Ti3Ga2Al (C2/c, #15) | r2SCAN meta-GGA | bare plasma frequency ωpl: 2.26 eV | Fermi velocity vF (rms): 2.76 ×10⁵ m/s | ρ0λ product: 29.6 ×10⁻¹⁶ Ω m² | minimum plasma frequency: 1.91 eV | maximum plasma frequency: 2.49 eV | product of bulk resistivity and mean free path (ρ0λ) along the optimal axis: 26.6 ×10⁻¹⁶ Ω m²
Fe3SnGe2 (P6/mmm, #191) | r2SCAN meta-GGA | bare plasma frequency ωpl: 2.26 eV | Fermi velocity vF (rms): 2.91 ×10⁵ m/s | ρ0λ product: 32.7 ×10⁻¹⁶ Ω m² | minimum plasma frequency: 1.76 eV | maximum plasma frequency: 2.47 eV | product of bulk resistivity and mean free path (ρ0λ) along the optimal axis: 29.3 ×10⁻¹⁶ Ω m²
Sr2Cu6Zn3 (R-3c, #167) | r2SCAN meta-GGA | bare plasma frequency ωpl: 4.66 eV | Fermi velocity vF (rms): 5.99 ×10⁵ m/s | ρ0λ product: 14.3 ×10⁻¹⁶ Ω m² | minimum plasma frequency: 4.58 eV | maximum plasma frequency: 4.82 eV | product of bulk resistivity and mean free path (ρ0λ) along the optimal axis: 13.6 ×10⁻¹⁶ Ω m²
ScCu2Zn9 (P6/mmm, #191) | r2SCAN meta-GGA | bare plasma frequency ωpl: 5.57 eV | Fermi velocity vF (rms): 8.71 ×10⁵ m/s | ρ0λ product: 14.9 ×10⁻¹⁶ Ω m² | minimum plasma frequency: 5.10 eV | maximum plasma frequency: 6.41 eV | product of bulk resistivity and mean free path (ρ0λ) along the optimal axis: 12.3 ×10⁻¹⁶ Ω m²
Pd2Si (P-62m, #189) | r2SCAN meta-GGA | bare plasma frequency ωpl: 4.45 eV | Fermi velocity vF (rms): 7.44 ×10⁵ m/s | ρ0λ product: 18.9 ×10⁻¹⁶ Ω m² | minimum plasma frequency: 4.19 eV | maximum plasma frequency: 4.93 eV | product of bulk resistivity and mean free path (ρ0λ) along the optimal axis: 14.7 ×10⁻¹⁶ Ω m²; vs measured: plasma energy = 2.8 eV (Drude fit to optical constants)
VNi (Pmma, #51) | r2SCAN meta-GGA | bare plasma frequency ωpl: 3.61 eV | Fermi velocity vF (rms): 3.16 ×10⁵ m/s | ρ0λ product: 12.9 ×10⁻¹⁶ Ω m² | minimum plasma frequency: 3.39 eV | maximum plasma frequency: 3.83 eV | product of bulk resistivity and mean free path (ρ0λ) along the optimal axis: 12.1 ×10⁻¹⁶ Ω m²
SrPt4Ge2 (P42/mnm, #136) | r2SCAN meta-GGA | bare plasma frequency ωpl: 3.75 eV | Fermi velocity vF (rms): 4.80 ×10⁵ m/s | ρ0λ product: 18.4 ×10⁻¹⁶ Ω m² | minimum plasma frequency: 2.76 eV | maximum plasma frequency: 5.20 eV | product of bulk resistivity and mean free path (ρ0λ) along the optimal axis: 10.8 ×10⁻¹⁶ Ω m²
Ti3B2 (P4/mbm, #127) | r2SCAN meta-GGA | bare plasma frequency ωpl: 2.39 eV | Fermi velocity vF (rms): 2.24 ×10⁵ m/s | ρ0λ product: 20.7 ×10⁻¹⁶ Ω m² | minimum plasma frequency: 2.24 eV | maximum plasma frequency: 2.46 eV | product of bulk resistivity and mean free path (ρ0λ) along the optimal axis: 18.5 ×10⁻¹⁶ Ω m²
gamma′-Fe4N (Pm-3m, #221) | r2SCAN meta-GGA | bare plasma frequency ωpl: 3.20 eV | Fermi velocity vF (rms): 3.03 ×10⁵ m/s | ρ0λ product: 17.2 ×10⁻¹⁶ Ω m² | spin polarization of the current: 29 %
RbCaMn2Br8 (P-3, #147) | r²SCAN+U+rVV10 | bare plasma frequency ωpl: 0.78 eV | Fermi velocity vF (rms): 0.95 ×10⁵ m/s | ρ0λ product: 84.8 ×10⁻¹⁶ Ω m² | minimum plasma frequency: 0.72 eV | maximum plasma frequency: 0.81 eV | product of bulk resistivity and mean free path (ρ0λ) along the optimal axis: 81.0 ×10⁻¹⁶ Ω m²
BaCa4Zn (P4/mmm, #123) | r2SCAN meta-GGA | bare plasma frequency ωpl: 2.94 eV | Fermi velocity vF (rms): 4.32 ×10⁵ m/s | ρ0λ product: 28.4 ×10⁻¹⁶ Ω m² | minimum plasma frequency: 1.79 eV | maximum plasma frequency: 3.37 eV | product of bulk resistivity and mean free path (ρ0λ) along the optimal axis: 22.2 ×10⁻¹⁶ Ω m²
LaTc2C2 (Fddd, #70) | r2SCAN meta-GGA | bare plasma frequency ωpl: 2.59 eV | Fermi velocity vF (rms): 3.04 ×10⁵ m/s | ρ0λ product: 24.3 ×10⁻¹⁶ Ω m² | minimum plasma frequency: 2.20 eV | maximum plasma frequency: 3.20 eV | product of bulk resistivity and mean free path (ρ0λ) along the optimal axis: 17.5 ×10⁻¹⁶ Ω m²